Computed values

InGaAl2N4 [Cm] was studied in DFT-PBEsol, where its ε(0) equals 10.2.
Within PBEsol+DMFT, VRuCuZn [F-43m] is found to have a largest persistent d-electron local moment in the paramagnet of 0.683 μB, a largest unscreened (instantaneous) d-shell local moment of 1.979 μB and a mass enhancement m*/m of 1.456.
Y3RuZn2 [P4/mmm] was studied in DFT-PBEsol, where its density of states within about 0.2 eV of the Fermi energy equals 0.842 states/eV per atom, its Hill-averaged shear modulus G_H equals 38.79 GPa, its VRH-averaged elastic modulus E equals 100.3 GPa, its C11 equals 134.9 GPa, its C12 equals 60.72 GPa and its C13 equals 58.32 GPa.
Within PET-OMAD-S (machine-learned potential), LuAuSSe [R-3m] is found to have a V/N of 21.6 Å3/atom.
Within PBEsol+DMFT, HfTi2S4Se2 [P-3m1] is found to have a largest persistent d-electron local moment in the paramagnet of 0.077 μB and a largest unscreened (instantaneous) d-shell local moment of 1.448 μB.
Mg4Zn2Te3S3 [P1] was studied in DFT-r2SCAN, where its theoretical density equals 3.721 g/cc, its average distance from each atom to its closest neighbor equals 2.475 Å, its unit-cell edge length a equals 7.196 Å, its lattice parameter b equals 7.290 Å, its unit-cell edge length c equals 7.329 Å and its mean distance between the zinc site and the 4 closest atoms equals 2.485 Å.
CaSnS2 [P4/mmm] ((001)-plane biaxial strain: -1.5%) was studied in B3LYP, where its strain energy per atom equals 5.306 meV per atom and its direction-averaged in-plane stress σ_ip (positive for tension) equals -2.148 GPa.
CaAg2SiS4 [I-42m] was studied in PET-OMAD-S (machine-learned potential), where its lowest Γ-point phonon frequency excluding acoustic modes (imaginary reported as negative) equals 36.04 cm^-1.
Within DFT-HSE06, BaSrZn2SiSn [P3m1] is found to have a formation enthalpy of -0.49 eV per atom.
Within DFT-PBEsol, TaNbCu3Ag3 [P4mm] is found to have a C33 of 187.4 GPa, a C44 of 90.36 GPa, a Hill-averaged Poisson ratio of 0.365, a polycrystalline longitudinal elastic wave velocity v_l of 4.602 km/s, a polycrystalline shear wave velocity of 2.123 km/s and an elastic-constant Debye temperature T_D of 289.7 K.
Within DFT-HSE06, Tl2PbCl4 [C2/m] is found to have a computed band gap of 3.76 eV.
Within rVV10+U+SOC, CeSnO4 [P4/mmm] ((001)-plane biaxial strain: -4.5%) (remark: without LO-TO splitting) is found to have a highest-frequency Γ mode without LO–TO splitting of 610 cm^-1.
When unstrained GaNbO4 (C2) is measured, the volume is 12.59 Å³/atom (diffraction). GaNbO4 [C2/m] ((001)-plane biaxial strain: -0.75%) was studied in PET-MAD-S 1.6 (machine-learned potential), where its V/N equals 12.3 Å3/atom.
Within DFT-r2SCAN, Ca2Co2BSi [Immm] (-3% biaxial strain in the (100) plane, other dimensions held) is found to have an average distance from each atom to its closest neighbor of 2.129 Å, a minimum distance from B to its nearest neighbors of 1.769 Å and a largest B–ligand distance in the first coordination shell of 1.769 Å.
Experimentally, unstrained V (Im-3m) has a plasma energy of 4.92 eV (from infrared Drude fit, optical) and a plasma energy of 5.2 eV. bcc V (under uniaxial strain of +1.5% in the [111] direction, other dimensions fixed) was studied in DFT-r2SCAN, where its density of states within about 0.2 eV of the Fermi energy equals 1.722 states/eV per atom, its mean Fermi velocity ⟨v_F⟩ equals 4.032 10⁵ m/s, its unscreened plasma energy averaged over polarisation directions equals 8.081 eV, its ħω_p,ab equals 8.054 eV, its c-axis Drude plasma frequency equals 8.133 eV and its directionally averaged resistivity–mean free path product equals 3.564 10⁻¹⁶ Ω m².
Al3PAsSb [Cm] (+2.25% shear strain between [010] and [001]) was studied in vdW-DF-cx, where its computed lowest direct bandgap equals 0.831 eV.
TiAl3-type VPt3 (under uniaxial strain of +0.75% in the [110] direction) was studied in MEAM (force field), where its lowest Γ-point phonon frequency excluding acoustic modes (imaginary reported as negative) equals 124.2 cm^-1.
Within DFT-r2SCAN, GaBAs2 [R3m] is found to have a V/N of 18.1 Å3/atom.
Ca2In2S5 [P-3m1] (+1.6% biaxial strain parallel to (0001), zero out-of-plane strain) was studied in HSE06+D3, where its average distance from each atom to its closest neighbor equals 2.558 Å, its minimum distance from In to its nearest neighbors equals 2.366 Å and its largest In–ligand distance in the first coordination shell equals 2.559 Å.
Within DFT (LDA), wurtzite GaP [P63mc] is found to have an E − E_ZB of 9.21 meV per atom.
Within vdW-DF2, Ta7Mo [Cmmm] ((010)-plane biaxial strain: -0.8%) is found to have a computed band gap of 0.00 eV.
Zr3Ti3Ga2P [P-62m] was studied in DFT-r2SCAN, where its theoretical density equals 6.088 g/cc, its average distance from each atom to its closest neighbor equals 2.667 Å, its unit-cell edge length a equals 7.120 Å, its unit-cell edge length c equals 3.652 Å and its mean distance between the gallium site and the 9 closest atoms equals 2.817 Å.
Within HSEsol, Pd3Pt3Ag2 [P2/m] is found to have a computed band gap of 0.00 eV.
Within DFT (LDA), KSrCO3F [P-6m2] ((0001)-plane biaxial strain: -3%) is found to have a strain energy per atom of 15.11 meV per atom and a direction-averaged in-plane stress σ_ip (positive for tension) of -5.878 GPa.
Mo2Ge3 [I4/mmm] was studied in DFT-PBEsol, where its V/N equals 14.9 Å3/atom.
Within LDA (VWN), Zr2WIn [P4/mmm] is found to have a density of states within about 0.2 eV of the Fermi energy of 0.595 states/eV per atom and a mean Fermi velocity ⟨v_F⟩ of 4.085 10⁵ m/s.
Within HSE06+D3(BJ), Hf2ZrTiS4Se4 [C2/m] is found to have a computed lowest direct bandgap of 0.693 eV.
Al4P3Sb [Amm2] (-3.6% uniaxial strain along [100], other dimensions held) was studied in B3PW91, where its computed lowest direct bandgap equals 1.159 eV.
ZrNbF6 [Fm-3m] (on the lattice of TiNbF6) was studied in DFT-PBEsol (remark: doubtful: a missing or small moment may come from starting with too little spin, or none), where its computed band gap equals 0.00 eV.
Ti2NbN3 [I4/mmm] was studied in DFT-r2SCAN, where its unit-cell edge length a equals 3.047 Å, its unit-cell edge length c equals 12.89 Å, its theoretical density equals 6.401 g/cc and its average distance from each atom to its closest neighbor equals 2.110 Å.
Ga2AlN2As [Imm2] was studied in DFT-PBEsol, where its density of states within about 0.2 eV of the Fermi energy equals 0.068 states/eV per atom, its Hill-averaged shear modulus G_H equals 69.71 GPa, its VRH-averaged elastic modulus E equals 177.2 GPa, its Hill-averaged Poisson ratio equals 0.271, its theoretical Vickers hardness (H_v, empirical model) equals 10.53 GPa and its polycrystalline longitudinal elastic wave velocity v_l equals 6.508 km/s.
Within PET-MAD-S 1.6 (machine-learned potential), WZnAl2 [I-4m2] (remark: without LO-TO splitting) is found to have a highest-frequency Γ mode without LO–TO splitting of 359 cm^-1.